Calculations on ScAl4N5 (Imm2) with r2SCAN yield a formation energy of -1.7 eV per atom.

Measurements on unstrained Fe3Si (Fm-3m) find a volume of 11.24 Å³/atom (diffraction). With PBEsol, we obtain for Fe3Si (Fm-3m) (+2.4% uniaxial strain along [001]) a volume of 11 Å³ per atom.

Calculations on Rh2Co3 (I4/mmm) with WC yield a formation energy of 0.1 eV per atom.

Calculations on Ag5Sr (F-43m, no. 216) with HSE06 yield a bulk modulus of 59 GPa.

Calculations on Al2CMo2 (P6_3/mmc, no. 194) with r2SCAN yield a volume of 15 Å³ per atom.

With PET-OMat-S (machine-learned potential), we obtain for CGe13 (I-4m2, no. 119) a volume of 22 Å³ per atom.

With PBEsol, we obtain for Ba3Bi4Cu2Mg2 (P-3m1, no. 164) ((0001) in-plane biaxial strain of -1%) an energy relative to the unstrained cell of 1.948 meV/atom and a mean in-plane stress, positive in tension of -0.941 GPa.

With SCAN, we obtain for Al6BN8Sc (P3m1, no. 156) a calculated band gap of 3.2 eV.

In the lab, AsTeU (I4/mmm) shows a band gap of 0 eV (UGeTe type, metallic, no gap). Calculations on AsTeU (I4/mmm, no. 139) with HSE03 yield a calculated band gap of 0.0 eV.

With BLYP, we obtain for BrClO6Tl2 (R3m, no. 160) an elastic constant C33 of 9.92 GPa, an elastic constant C44 of 5.98 GPa, a Poisson's ratio (Hill average) of 0.298, a longitudinal speed of sound in a polycrystal of 2.042 km/s, a transverse speed of sound in a polycrystal of 1.096 km/s and an elastic Debye temperature of 132.8 K.

Calculations on NbO4Zr (Pmmm, no. 47) with r²SCAN+rVV10 yield a calculated band gap of 0.0 eV.

With r2SCAN, we obtain for AgCoInSb (P2/m, no. 10) a density of states within about 0.2 eV of the Fermi level of 0.541 states/eV per atom.

Calculations on CuBiTe (C2/c) (on the lattice of AuBiTe) with PBEsol (remark: doubtful: it relaxed to a cell whose proportions differ from the given one's by over 8%) yield a bulk modulus of 9 GPa.

With PET-OMat-S (machine-learned potential), we obtain for BiIn5Se4 (Immm, no. 71) (remark: without LO-TO splitting) a highest zone-center phonon of 138 cm⁻¹.

Calculations on C10H34N4Rb2O22P4 (P-1, no. 2) with rVV10 (remark: doubtful) yield a hole mass (harmonic mean over directions) of 7.146 m_e.

With GLLB-SC, we obtain for CdF6MgTl2 (P4/mmm, no. 123) (at 6 GPa) (remark: doubtful) a hole mass (harmonic mean over directions) of 2.152 m_e.

Calculations on C3I3Sb3 (R-3c, no. 167) (at 3 GPa) with LDA yield a volume of 28 Å³ per atom.

Calculations on AlBaCuS3 (Cmcm, no. 63) with BLYP (remark: doubtful: it includes the strain energy of another functional's geometry) yield a formation energy of -1.3 eV per atom.

Calculations on Li2BaSiO4 (lithium barium orthosilicate) (I-42m, no. 121) (using the Li2BaGeO4 cell parameters) with r2SCAN yield an electron effective mass of 0.51 electron masses.

With DSH, we obtain for C2H8N4O3 (P2_1/c, no. 14) (at 1.5 GPa) a calculated band gap of 9.3 eV.

With r2SCAN, we obtain for N3Nb2Ta (Immm, no. 71) (at 6 GPa) a volume of 11 Å³ per atom.

With r²SCAN+rVV10, we obtain for Re2S2Se2Te2W (P3m1, no. 156) a density of 8.976 g/cm³, a mean distance to the nearest neighbour of 2.536 Å, a lattice constant a of 3.266 Å, a lattice constant c of 41.39 Å and a mean distance from the Re site to its 6 nearest neighbours of 2.613 Å.

With r2SCAN, we obtain for MgCuSSe (R3m) a density of 3.840 g/cm³, a mean distance to the nearest neighbour of 2.370 Å, a lattice constant a of 3.905 Å, a lattice constant c of 39.06 Å and a mean distance from the Cu site to its 4 nearest neighbours of 2.357 Å.

As measured, unstrained N2OTaY (alloy, Pnma) has a band gap of 2.1 eV (diffuse reflectance). With HSE06, we obtain for N2OTaY (P4mm, no. 99) (using the LaTaN2O cell parameters) a calculated band gap of 1.7 eV.

Calculations on Rh3Cu2Ag2 (Cmcm) with r²SCAN+D3(BJ)-ATM (remark: doubtful: it includes the strain energy of another functional's geometry) yield a formation energy of 0.2 eV per atom.

With PBEsol, we obtain for CdKO2Rb (I4mm, no. 107) a hole mass (harmonic mean over directions) of 1.970 m_e, a shear modulus (Hill average) of 12.93 GPa, a Young's modulus (Hill average) of 33.89 GPa, an elastic constant C11 of 39.11 GPa and an elastic constant C12 of 16.32 GPa.

Calculations on AlBaFO4Sr2 (I4/mcm, no. 140) ((110) in-plane biaxial strain of -0.8%) with r²SCAN+D3(BJ)-ATM yield a volume of 15 Å³ per atom.

Calculations on Al5Ga2P7 (R3m, no. 160) with PBEsol yield a lowest optical phonon at the zone centre (negative if imaginary) of 51.22 cm⁻¹.

With PET-OMat-S+D3(BJ) (machine-learned potential), we obtain for C18H16N2O4 (P-1, no. 2) (at 3 GPa) a lowest optical phonon at the zone centre (negative if imaginary) of 69.71 cm⁻¹.

With r2SCAN, we obtain for HfSiTa (P-62m, no. 189) (using the HfMoSi cell parameters) a mean distance to the nearest neighbour of 2.622 Å and a mean distance from the Ta site to its 4 nearest neighbours of 2.575 Å.

With PBEsol, we obtain for Ga5RuU (P4/mmm, no. 123) (uniaxial strain ∥ [001]: +0.8%) a volume of 18 Å³ per atom.

With PBEsol, we obtain for C3Cr2Mo2 (C2/m, no. 12) a volume of 10 Å³ per atom.